Within revTPSS, NbO$_{4}$Y (P2/c) (+2.4% uniaxial strain parallel to [100]) is found to have a theoretical electronic band gap of 3.58 eV. When unstrained NbO4Y (monoclinic fergusonite, C2/c) is measured, the band gap is 4.55 eV (powder, UV-vis diffuse reflectance).
chalcopyrite InLiTe$_{2}$ (I-42d) ((110)-plane biaxial strain: +2.4%) was studied in B1WC, where its theoretical smallest direct gap equals 2.095 eV. In the lab, unstrained InLiTe2 (tetragonal, I-42d) shows a band gap of 1.5 eV (direct).
Ir$_{2}$NiW (P4/mmm) was studied in PET-OMat-S (machine-learned potential), where its lowest zone-center optical phonon frequency (negative if imaginary) equals 47.15 1/cm.
Within DFT-HSE06, Al5Sb3Se3 (Pmm2) is found to have a cell volume per atom of 28.5 Å³ per atom.
Ag$_{2}$AlGa$_{5}$ (I4/mmm) was studied in DFT-HSE06, where its DOS near E$_{F}$ (about ±0.2 eV) equals 0.371 states/eV per atom.
Ga$_{5}$P$_{4}$Sb (I-4) was studied in BEEF-vdW (remark: doubtful: it includes the strain energy of another functional's geometry), where its enthalpy of formation equals -0.34 eV/atom.
Within PBEsol+D3, CdMgSSe (R3m) is found to have a cell volume per atom of 24.5 Å³ per atom.
AgBiRb$_{2}$ (Cmcm) was studied in DFT-PBEsol (remark: doubtful), where its average high-frequency dielectric constant equals 8.011 and its static refractive index n(0) averaged over directions equals 2.830.
Within MACE-MPA-0 (machine-learned potential), Mg5Cd3C4 (P-43m) is found to have an ω$_{max}$(Γ) of the simulation cell of 375.3 1/cm.
CsF$_{4}$TlZn (I4mm) was studied in HISS+SOC, where its theoretical electronic band gap equals 5.80 eV.
Within DFT (LDA), wurtzite MgS (P6$_{3}$mc) (starting from the wurtzite structure) is found to have an energy relative to the P42/mnm phase of -33.04 meV atom⁻¹.
Within DFT-PBEsol, Al$_{3}$As$_{3}$In$_{4}$P$_{4}$ (R3m) (remark: without LO-TO splitting) is found to have a top zone-centre optical mode of 440 1/cm.